{"formula": "ScPdSi", "sg": "P63/mmc", "case": "at the lattice parameters of LaPdSi", "xc": "LDA", "calculated electronic band gap [eV]": 0.0, "lab value": "unstrained ScPdSi (Pnma): band gap 0 eV (a metal, no gap)"}
{"formula": "Li2ZnThTe4", "sg": "P2/m", "xc": "SCAN+rVV10", "calculated electronic band gap [eV]": 0.7}
{"formula": "Zr4CN3", "sg": "R-3m", "case": "pressurized to 9 GPa", "xc": "AM05", "calculated electronic band gap [eV]": 0.0}
{"formula": "HfTiN2S", "sg": "I4mm", "xc": "HSE06", "calculated electronic band gap [eV]": 1.7}
{"formula": "Na2HgSiS2Se2", "sg": "Fmm2", "xc": "DD-PBE0", "calculated electronic band gap [eV]": 2.0}
{"formula": "MgSnPAs", "sg": "R3m", "case": "at the lattice parameters of CdSnPAs", "xc": "r2SCAN", "remark": "doubtful: the gap is so narrow that the bands may be crossed or inverted", "calculated electronic band gap [eV]": 0.0}
{"formula": "Cd2Zn3O5", "sg": "Imm2", "xc": "DD-r2SCANH", "calculated electronic band gap [eV]": 1.9, "lab value": "Cd0.4Zn0.6O (alloy, wurtzite, P63mc): optical gap 2.95 eV (direct, electrodeposited polycrystalline film, optical transmission)"}
{"formula": "Y2CoSn3", "sg": "Cm", "xc": "N12", "calculated electronic band gap [eV]": 0.0}
{"formula": "ZrZn2Ge", "sg": "I4/mmm", "xc": "rev-vdW-DF2", "calculated electronic band gap [eV]": 0.0}
{"formula": "anatase TiO2", "sg": "I41/amd", "xc": "HSE06+D3(BJ)", "calculated electronic band gap [eV]": 3.7, "lab value": "band gap 3.2 eV (anatase)"}
{"formula": "Hg2Cd3S4Se", "sg": "R3m", "xc": "HISS", "calculated electronic band gap [eV]": 1.1}
{"formula": "GaSc3N4", "sg": "C2/m", "xc": "DD-r2SCANH", "calculated electronic band gap [eV]": 1.7}